First-principles data

1. Ga2Se3 (space group C2/m): rVV10 atomic volume 26 Å3/atom; vs lab value: Ga2Se3 (Cc): volume 24.56 Å³/atom (diffraction)
2. STeTi (space group R-3m): r²SCAN+D3(BJ) atomic volume 23 Å3/atom
3. CoFeNiPt (space group R3m): PBEsol atomic volume 12 Å3/atom
4. AgCoCu5 (space group R3m): MACE-MPA-0 (machine-learned potential) atomic volume 13 Å3/atom